Computed values

compound & space group & case & method & remark & result & experiment \\
\hline
CdPbZr6 & P4/mmm & 1 + 1 superlattice & LAK & - & density of states N(E) averaged over approximately E_F ± 0.4 eV 0.857 states/eV per atom & - \\
zeta′-SnAu5 & - & - & PBEsol & - & average volume per atom 18 Å3/atom & volume 17.88 Å³/atom (diffraction) \\
BiSr4SbBr2 & P2/m & 1:1 superlattice & r²SCAN50 & - & computed band gap E_g 3.3 eV & - \\
HfSSe & - & sheet & rev-vdW-DF2 & doubtful & ionization potential 6.0 eV & - \\
Ag4Pd & Immm & - & PBEsol & - & density of states N(E) averaged over approximately E_F ± 0.4 eV 0.314 states/eV per atom & - \\
PbInPt10 & Pmmm & - & HSE06 & doubtful: it includes the strain energy of another functional's geometry & E_form -0.2 eV/atom & - \\
NiAs-type SnIr & - & - & MS2 & - & computed band gap E_g 0.0 eV & - \\
RuCo3NbTa & P2/m & 1:1 superlattice & PBEsol & doubtful & net magnetic moment μ 0.0 μB/atom & - \\
TaAsP & Cm & - & r²SCAN+SOC & - & E_form -0.6 eV/atom & - \\
In2Co & I4/mcm & - & r2SCAN & doubtful & density of states N(E) averaged over approximately E_F ± 0.4 eV 0.642 states/eV per atom; Hill-averaged shear modulus G_H 53.39 GPa; Young's modulus E in the Hill approximation 136.3 GPa; c11 159.9 GPa; c12 65.82 GPa; c13 59.32 GPa & - \\
IrHf & P4/mmm & - & PBEsol & - & E_form -0.9 eV/atom & IrHf (phase not stated): formation enthalpy -196.1 kJ/mol (crystal structure not reported) \\
PbSnO2 & P21/m & 4:4 superlattice & HSE06+D3(BJ) & - & computed band gap E_g 0.5 eV & - \\
BiGaInCoLa & Pmmm & 1:1 superlattice & HSEsol & - & θ_D^el 234.4 K & - \\
Mn2SSe2 & - & sheet, bilayer, parallel stacking, Se over Se & r2SCAN & - & density of states N(E) averaged over approximately E_F ± 0.2 eV 0.265 states/eV per atom; spin polarization around the Fermi energy 99.99 %; max. atomic spin moment m_s 4.018 μB & - \\
CsCu2Cl2I & P21/m & - & PBEsol & - & electron band mass 0.37 mₑ & - \\
NbTaBa2O6 & P4/mmm & 1:1 superlattice & PBEsol & - & density of states N(E) averaged over approximately E_F ± 0.4 eV 0.242 states/eV per atom & - \\
Fe3Ge & Pm-3n & - & HSE06 & - & density of states N(E) averaged over approximately E_F ± 0.4 eV 0.274 states/eV per atom; spin polarization around the Fermi energy -43.72 %; max. atomic spin moment m_s 3.045 μB & Fe3Ge (Pm-3m): ordered moment 2.2 μB (for Fe, by magnetisation measurements) \\
Al2Ag3Cu3 & Pmm2 & 1:1 superlattice & PBEsol & - & computed band gap E_g 0.0 eV & - \\
BiCu2Ca2Sb & P-4m2 & 1:1 superlattice & LDA & - & density of states N(E) averaged over approximately E_F ± 0.4 eV 0.084 states/eV per atom & - \\
HfWSi & Pnma & - & r²SCAN+rVV10 & - & E_form -0.7 eV/atom & - \\
Nb6GeSb & P-4m2 & 2:2 superlattice & r2SCAN & - & density of states N(E) averaged over approximately E_F ± 0.4 eV 0.878 states/eV per atom & - \\
hexagonal magnesium diboride & - & - & HSE06 & - & density of states N(E) averaged over approximately E_F ± 0.4 eV 0.183 states/eV per atom & - \\
Mo2V4TiHfN4 & Pmn21 & 2:2 superlattice & r2SCAN & - & E_form -0.9 eV/atom & - \\
CrInFCl2 & P4/mmm & - & HSE06 & - & max. atomic spin moment m_s 3.694 μB & - \\